DFT results

| crystal | symmetry | theory | remark | volume per atom [Å³/atom] | experimental value |
|---|---|---|---|---|---|
| C14 TiCr2 | P63/mmc | r2SCAN+rVV10 | - | 13 | volume 14.05 Å³/atom (diffraction) |
| In₂Sb₄S₈ClF | No. 8 | SevenNet-0+D3(BJ) (machine-learned potential) | - | 23 | - |
| Ga₅BN₆ | No. 189 | rev-vdW-DF2 | - | 13 | - |
| Co4Ga | I4/m | DFT-r2SCAN | doubtful | 11 | - |
| Mo₂C | No. 162 | DFT-PBEsol | - | 12 | - |
| Sc2Hf5ZrN8 | I4/mmm | PET-OMat-S (machine-learned potential) | - | 12 | - |
| PdSrO₃ | No. 63 | DFT-r2SCAN | - | 12 | - |
| ordered K₀.₅Na₀.₅TlO | No. 8 | r2SCAN+D3(BJ)-ATM | - | 21 | - |
| CoNi2Pt2 | C2 | PET-OMat-S (machine-learned potential) | - | 13 | - |
| BiMnS₂ | No. 12 | DFT-HSE06 | doubtful | 23 | - |
| MgZn2P2 | P-3m1 | DFT-HSE06 | - | 17 | - |
| ordered In₀.₂₅Al₀.₅Ga₀.₂₅As₀.₅Sb₀.₅ | No. 8 | DFT-PBEsol | - | 27 | - |
| ordered Li₂BaCd₂Si₀.₅Ge₁.₅ | No. 8 | DFT-PBEsol | - | 22 | - |
| AlIn₂Te₄ | No. 121 | DFT-r2SCAN | doubtful: it relaxed to a cell whose proportions differ from the given one's by over 8% | 37 | - |
| CuAuNiCoN | No. 47 | DFT-PBEsol | - | 11 | - |
| K2MgH4 | I4/mmm | DFT-PBEsol | - | 15 | volume 15.82 Å³/atom (diffraction) |
| Au₂Ta₃ | No. 139 | DFT-PBEsol | doubtful: it relaxed to a cell whose proportions differ from the given one's by over 8% | 17 | - |
| InLa₂Ge₂ | No. 127 | DFT-PBEsol | - | 25 | - |
| ordered InGaS₁.₅Se₁.₅ | No. 5 | DFT-PBEsol | - | 22 | - |
| GaBiSe₃ | No. 11 | PET-OMAD-S+D3(BJ) (machine-learned potential) | - | 28 | - |
| Al₂Ga₂BP₅ | No. 8 | DFT-r2SCAN | - | 18 | - |
| MoRu6 | C2/m | r2SCAN+SOC | - | 14 | - |
| MgPb₂N₆Ge₆O₆ | No. 148 | MACE-MPA-0 (machine-learned potential) | - | 17 | - |
| Ni₅Rh₄Cr₄ | No. 87 | DFT-PBEsol | - | 12 | - |
| YSc2N | R-3m | DFT-PBEsol | - | 19 | - |
| Nb | No. 66 | DFT-PBEsol | - | 18 | Nb (Im-3m): volume 18.07 Å³/atom (diffraction) |
| VCs₂OF₅ | No. 107 | PET-OMAD-S (machine-learned potential) | - | 20 | - |
| Zr3AlN | Cmcm | MS-PBEl | - | 18 | - |
| GaZr₃Hf₃Sb₂ | No. 189 | vdW-DF2 | - | 23 | - |
| HfTeH2 | R3m | DFT-HSE06 | - | 14 | - |
| chalcopyrite AgGaSe2 | I-42d | DFT-PBEsol | - | 24 | volume 24.42 Å³/atom (diffraction) |
| Sn₂NbS₆ | No. 162 | rVV10 | - | 23 | - |